SevenNet-0 (machine-learned potential) gives TiRuRhIn (#216) a polycrystalline longitudinal sound velocity of 4.639 km s⁻¹, a transverse wave speed c_T in a polycrystalline solid of 1.293 km s⁻¹ and a Debye temperature from elastic constants of 175.0 K.
PET-OMat-S (machine-learned potential) gives HfIrCoAl (#216) a polycrystalline longitudinal sound velocity of 4.652 km s⁻¹, a transverse wave speed c_T in a polycrystalline solid of 2.258 km s⁻¹ and a Debye temperature from elastic constants of 306.5 K.
PBEsol gives MgY2ZnCd3 (Cm) a polycrystalline longitudinal sound velocity of 3.974 km s⁻¹, a transverse wave speed c_T in a polycrystalline solid of 2.078 km s⁻¹ and a Debye temperature from elastic constants of 245.4 K.
PET-OMat-S (machine-learned potential) gives Nb₆CoRh (#200) a polycrystalline longitudinal sound velocity of 5.939 km s⁻¹, a transverse wave speed c_T in a polycrystalline solid of 3.197 km s⁻¹ and a Debye temperature from elastic constants of 413.9 K.
PET-OMAD-S (machine-learned potential) predicts that VMo (Fd-3m) has a polycrystalline longitudinal sound velocity of 5.804 km s⁻¹, a transverse wave speed c_T in a polycrystalline solid of 2.564 km s⁻¹ and a Debye temperature from elastic constants of 356.7 K.
PBEsol predicts that W₂Co₃Pt₄ (#12) has a polycrystalline longitudinal sound velocity of 5.101 km s⁻¹, a transverse wave speed c_T in a polycrystalline solid of 2.742 km s⁻¹ and a Debye temperature from elastic constants of 382.8 K.
In the lab, SrRuO3 (Pnma) shows a longitudinal speed of sound of 6.31 km/s (at 97% of the theoretical density, at room temperature, by ultrasonic pulse-echo, on a sintered polycrystal) and a transverse speed of sound of 3.08 km/s (at 97% of the theoretical density, at room temperature, by ultrasonic pulse-echo, on a sintered polycrystal). In the lab, SrRuO3 (orthorhombic distorted perovskite, Pnma) shows a Debye temperature of 368 K (ceramic, calorimetric, thermal relaxation calorimetry). PBEsol predicts that cubic SrRuO₃ (remark: doubtful) has a polycrystalline longitudinal sound velocity of 6.626 km s⁻¹, a transverse wave speed c_T in a polycrystalline solid of 3.507 km s⁻¹ and a Debye temperature from elastic constants of 510.8 K.
PBEsol gives Sc₆GeTe₂S₃ (#5) a polycrystalline longitudinal sound velocity of 5.609 km s⁻¹, a transverse wave speed c_T in a polycrystalline solid of 3.197 km s⁻¹ and a Debye temperature from elastic constants of 389.3 K.